Calculated properties

Formula, Space group, Case, measured, Method, Result
Co3Si, P63/mmc, +1% uniaxial strain along [0001], "unstrained Co3Si (P63/mmc): a = 4.98, c = 4.07 Å (powder)", DFT (r2SCAN), lattice constant a 4.881 Å; lattice constant c 3.948 Å; density 8.353 g/cm³; mean distance to the nearest neighbour 2.425 Å; shortest distance from Si to its first shell of neighbours 2.427 Å; longest distance from Si to its first shell of neighbours 2.441 Å
Nb4VRh5, P4/mmm, +1.5% biaxial strain in the (001) plane, -, DFT (r2SCAN), lattice constant a 2.873 Å; lattice constant c 18.71 Å; density 10.07 g/cm³; mean distance to the nearest neighbour 2.729 Å; shortest distance from V to its first shell of neighbours 2.594 Å; longest distance from V to its first shell of neighbours 2.873 Å